Calculated properties

* trirutile Cr2TeO6: r2SCAN meta-GGA largest atomic moment 2.36 μB, magnetisation 0.00 T, lead of parallel spins over the best other order -37 meV per magnetic atom [experimental value: ordered moment = 2.45 μB (powder, for Cr, 4.2 K, neutron diffraction)]